Calculated properties

Calculations on Cs$_{16}$Ag$_7$Bi$_8$InBr$_{48}$ in I4, #79 with HSEsol yield a formation energy of -1.24 eV/atom.
Calculations on BeCN$_2$ in Pbcm, #57 with r²SCAN yield a formation energy of -0.59 eV/atom.
With r2SCAN+rVV10, we obtain for CdBe$_4$Te$_5$ in R3m, #160 a formation energy of -0.42 eV/atom.
With r2SCAN+rVV10, we obtain for Ti$_3$Al$_2$N$_2$ in R$\bar{3}$m, #166 a formation energy of -1.29 eV/atom.
With r²SCAN, we obtain for chalcopyrite InGaSb$_2$ a formation energy of -0.23 eV/atom.
With r²SCAN, we obtain for TaVAuC in P$\bar{3}$m1, #164 a formation energy of -0.41 eV/atom.
With r²SCAN, we obtain for Ti$_8$Pb$_3$O$_4$ in C2/m, #12 a formation energy of -1.37 eV/atom.
With r²SCAN, we obtain for Zr$_4$Ta$_9$CuC$_{11}$ in P1, #1 (no spin) a formation energy of -0.71 eV/atom.
With r2SCAN+rVV10, we obtain for Na$_4$P$_2$Se$_6$ in P1, #1 a formation energy of -0.84 eV/atom.
Calculations on NaIn6Sb6 in R-3m with r2SCAN+rVV10 yield a formation energy of -0.21 eV/atom.
With r²SCAN, we obtain for Sc$_2$NiGa$_2$ in Amm2, #38 a formation energy of -0.63 eV/atom.
With HSE06, we obtain for Hg$_8$Cd$_7$PdO$_{16}$ in P2$_1$/c, #14 a formation energy of -0.62 eV/atom.
Calculations on Ni$_4$Cu$_{20}$Be$_{22}$PbSn in P4mm, #99 with r²SCAN yield a formation energy of -0.14 eV/atom.
Calculations on K5DyO4 in Pmmn with HSE06 yield a formation energy of -1.72 eV/atom.
With r²SCAN, we obtain for CoTi$_2$Ta$_3$O$_{12}$ in Cmm2, #35 a formation energy of -2.95 eV/atom.
Calculations on Cu$_{24}$Al$_7$Sn in Fm$\bar{3}$m, #225 with PBEsol yield a formation energy of -0.15 eV/atom.
With LDA, we obtain for GaSnSbO$_6$ in P4$_2$nm, #102 a formation energy of -1.95 eV/atom.
With r2SCAN+rVV10, we obtain for Ba$_{40}$NbGeBi$_{14}$O$_{16}$ in I4/mmm, #139 a formation energy of -1.81 eV/atom.
With HSE06, we obtain for Sr$_8$Zn$_{15}$PdO$_{24}$ in Pm, #6 a formation energy of -1.85 eV/atom.
Calculations on TlHf$_2$AsSe$_2$ in P$\bar{3}$m1, #164 with r2SCAN+rVV10 yield a formation energy of -1.13 eV/atom.
With r²SCAN, we obtain for NaBi$_{12}$O$_{20}$ in I23, #197 a formation energy of -1.19 eV/atom.
Calculations on Mg$_3$Co$_3$(AsO$_4$)$_4$ in P2$_1$/c, #14 with r2SCAN+U yield a formation energy of -1.84 eV/atom.
Calculations on MoTeO$_6$ in R$\bar{3}$, #148 with r²SCAN yield a formation energy of -1.45 eV/atom.
With r²SCAN, we obtain for Y$_4$Rh$_3$Pd$_9$ in Pm$\bar{3}$m, #221 a formation energy of -0.75 eV/atom.
Calculations on ZrGaGe in Cmcm, #63 with r²SCAN yield a formation energy of -0.56 eV/atom.
Calculations on TiPtAl$_5$ in P4/mmm, #123 with r²SCAN yield a formation energy of -0.59 eV/atom.
Calculations on Fe2O3 in Pna21 with r2SCAN+U yield a formation energy of -1.67 eV/atom. Experimentally, it has a formation enthalpy of -797.9 kJ/mol (acid solution calorimetry).
With r²SCAN, we obtain for Ni$_{26}$IrPt$_4$AuGe$_{30}$BAs in Pm, #6 a formation energy of -0.26 eV/atom.
Calculations on Hf$_5$Ta$_2$N$_{10}$ in C2/m, #12 with r²SCAN yield a formation energy of -1.54 eV/atom.
With r²SCAN, we obtain for Zr2MnSb3 in P-4m2 a formation energy of -0.53 eV/atom.
With r2SCANh, we obtain for In$_{14}$Ga$_{13}$Sn$_2$P$_{27}$ in Pm, #6 a formation energy of -0.40 eV/atom.
With r²SCAN, we obtain for Ca$_3$LaH$_9$ in Cm, #8 a formation energy of -0.65 eV/atom.